Computed values

Formula; Symmetry; System; Functional; Remark; Result; lab value
In3Al2P2As3; R3m; -; MACE-MPA-0 (machine-learned potential); -; minimum optical phonon frequency ω_min at the Γ point (imaginary modes negative) 34.85 cm⁻¹; -
Cu2FeGeS4; I-42m; uniaxial [001] strain of -0.8%; DFT (PBE); not the ground state; avg. transverse strain εT 0.288 %; -
RuPdSi4; P4/mmm; -; PET-OMat-S (machine-learned potential); -; minimum optical phonon frequency ω_min at the Γ point (imaginary modes negative) 102.7 cm⁻¹; -
BeZn3Te4; Cm; -; PBEsol+D3; -; computed electronic band gap 1.66 eV; -
ordered Sn0.1Ge0.9; Imm2; uniaxial [100] strain of +2.25%; DFT (PBEsol); -; "density of states within about 0.2 eV of the Fermi energy 0.034 states/eV per atom; strain energy Es 3.684 meV per atom; uniaxial stress σ (positive in tension) 2.215 GPa"; -
InGaO3 II; -; -3% (11-20) biaxial strain; GLLB-SC; -; electron band mass 0.28 m_e; -
ordered In0.125Ga0.875As; P3m1; -; DFT-LDA; -; volume per atom 22.7 A^3/atom; -
Pb2SnHfS6; Amm2; lattice fixed to that of Pb2SnTiS6; DFT (PBEsol); -; electron band mass 0.88 m_e; -
NbSiC2; P63mc; uniaxial [11-20] strain of -2.4%; PET-OMat-S (machine-learned potential); -; volume per atom 12.3 A^3/atom; -
Ti3Sn; Pm-3m; -; MS2; -; "density of states within about 0.2 eV of the Fermi energy 1.262 states/eV per atom; Fermi velocity averaged over the Fermi surface 1.867 10⁵ m/s"; -
LiAg; P3m1; +2% uniaxial strain along [11-20]; PET-OMat-S (machine-learned potential); -; volume per atom 17.5 A^3/atom; unstrained LiAg (Pm-3m): volume 15.90 Å³/atom (diffraction)
Hf2NbN3; I4/mmm; uniaxial [001] strain of -2.4%; DFT (r2SCAN); -; "a-axis length 3.177 Å; c-axis lattice parameter 13.20 Å; crystal density 12.26 g/cc; average nearest-neighbor distance 2.175 Å; d_min(N–first shell) 2.120 Å; longest N–neighbour distance in the first coordination sphere 2.258 Å"; -